DFT results

orthorhombic SrCuO2, under biaxial strain of -1.5% in the (001) plane
functional: DFT (PBE)
lattice constant a: 3.595 Å
unit cell dimension b: 15.95 Å
c: 4.028 Å
ρ_calc: 5.266 g/cm3
mean nearest-neighbor separation: 2.023 Å
min. O–1NN distance: 1.885 Å
measured: SrCuO2 (orthorhombic zigzag-chain, Cmcm): a = 3.577, b = 16.342, c = 3.918 Å (single crystal, Cmcm setting, on the paper's own axes); unstrained SrCuO2 (Cmcm): density 5.32 g/cm³ (single crystal, X-ray density)

Cu1 H2 K1 O2 (Amm2, #38), 6 GPa
functional: DFT (PBE)
lattice constant a: 3.246 Å
unit cell dimension b: 3.197 Å
c: 12.40 Å
ρ_calc: 3.528 g/cm3
mean nearest-neighbor separation: 1.442 Å
⟨dNN⟩ (Cu site, 10-fold coordination): 2.343 Å